compound, symmetry, measured, theory, remark, result
CrTi2VO8, C2, -, DFT-r2SCAN, -, largest atom-resolved magnetic moment 2.27 μB; spontaneous magnetization 0.00 T; energy change from FM to the most stable non-FM ordering -14 meV per magnetic atom
LiFeSe₂, Pna2₁, -, DFT-r2SCAN, -, largest atom-resolved magnetic moment 3.50 μB; spontaneous magnetization 0.00 T; energy change from FM to the most stable non-FM ordering -439 meV per magnetic atom
europium(II) orthosilicate, P3̄m1, "Eu2SiO4 (P21/c): ordered moment 6.45 μB (for Eu, saturation magnetization per Eu ion); Eu2SiO4 (orthorhombic, Pnma): saturation moment per atom 1.71 μB (powder, 0 K)", DFT-r2SCAN, the magnetic order is undecided, largest atom-resolved magnetic moment 6.85 μB; spontaneous magnetization 1.59 T; Fermi-level spin polarization magnitude 100 %; energy change from FM to the most stable non-FM ordering 3 meV per magnetic atom
MnNi₂P₂, Fmmm, -, r2SCAN+rVV10, -, largest atom-resolved magnetic moment 4.19 μB; spontaneous magnetization 0.00 T; Fermi-level spin polarization magnitude 0.0 %; energy change from FM to the most stable non-FM ordering -7.2 meV per magnetic atom